Heusler Co2FeGe (Fm-3m): theory against experiment

Net moment. Calculations give 1.5 μB/atom with PBE0, 1.5 μB/atom with rMGGAC, 1.365 μB/atom with PBEsol+SOC, 1.499 μB/atom with r²SCAN+SOC, 1.5 μB/atom with r²SCAN0, 1.5 μB/atom with hybrid DFT (HSE06), 1.5 μB/atom with DFT (r2SCAN), 1.504 μB/atom with SCAN, 1.351 μB/atom with DFT (PBEsol), 1.492 μB/atom with MS2, 1.402 μB/atom with DFT (PBE), 1.349 μB/atom with SOGGA, 1.26 μB/atom with DFT-LDA and 1.5 μB/atom with mBEEF. Measurements give 1.498 μB (saturation moment per atom, polycrystal, saturation magnetization), 1.385 μB (saturation moment per atom, full-Heusler), 1.42 μB (saturation moment per atom, polycrystal, saturation magnetisation at 5 K) and 1.48 μB (saturation moment per atom, Heusler).

Formation energy. Calculations give -0.209 eV/atom with DFT (r2SCAN), -0.26 eV/atom with MS2, -0.143 eV/atom with rev-vdW-DF2, -0.242 eV/atom with revPBE+D3, -0.254 eV/atom with revTPSS, -0.185 eV/atom with DFT (PBEsol), -0.156 eV/atom with DFT (PBE), -0.214 eV/atom with SevenNet-0 (machine-learned potential), -0.285 eV/atom with r²SCAN0, -0.365 eV/atom with hybrid DFT (HSE06), -0.173 eV/atom with DFT-LDA, -0.151 eV/atom with RPBE, -0.163 eV/atom with MACE-MPA-0 (machine-learned potential) and -0.181 eV/atom with AM05. Measurements give -46.39 kJ/mol, or -0.1202 eV/atom (formation enthalpy, powder, 298 K, high-temperature direct synthesis calorimetry) and -46 kJ/mol, or -0.12 eV per atom (formation enthalpy, give or take 0.022, at 298 K, by direct synthesis calorimetry).

Lattice constant a. Calculations give 5.778 Å with revPBE, 5.703 Å with DFT (r2SCAN), 5.696 Å with rev-vdW-DF2, 5.689 Å with vdW-DF3-opt2, 5.736 Å with DFT (PBE), 5.64 Å with AM05, 5.688 Å with MS2, 5.715 Å with PBE0, 5.579 Å with DFT-LDA, 5.766 Å with rVV10, 5.66 Å with revPBE+D3, 5.664 Å with vdW-DF-cx, 5.718 Å with hybrid DFT (HSE06) and 5.65 Å with DFT (PBEsol). Experiment gives 5.738 Å, 5.751 Å (polycrystal, XRD) and 5.743 Å (powder X-ray diffraction).